Within DFT-r2SCAN, a 2D form of α-GeSe (Pnma) (2L) is found to have an ionization potential of 4.7 eV. When GeSe (orthorhombic (GeS-type, Pnma)) is measured, the ionisation energy is 5.47 eV (photoemission).
Within DFT-PBEsol, a (10-10) thin film of AuSn (~8 Å thick) is found to have a work function of 4.3 eV.
Within DFT-r2SCAN, ScNb3Re2 (Imm2) is found to have a volume of 18 Å³ per atom.
Nb on the Zr site in rock salt ZrN (Fm-3m) (with 12.5% niobium) was studied in DFT-PBE, where its density of states within about 0.4 eV of the Fermi level equals 0.345 states/eV per atom.
NiPS3 (C2/m) was studied in vdW-DF, where its largest spin moment on one atom equals 1.130 μB. In experiments on NiPS3 (C2/m), the ordered moment is 1.05 μB (for Ni, by neutron diffraction).
Ti substituting for Y in YNi2B2C (I4/mmm) (1 in 5) was studied in DFT-PBEsol, where its density of states within about 0.4 eV of the Fermi level equals 0.436 states/eV per atom.
Within rev-vdW-DF2, a 2D form of ordered Sn0.5Ge0.5Se0.5Te0.5 (Pm) (2L) is found to have a cleavage energy of 0.5 J/m².
A neutral vacant Cu site in CoCu2Al (R-3m) (36-atom simulation cell, with respect to the elemental phases) was studied in DFT-PBEsol, where its defect formation energy equals 1.3 eV.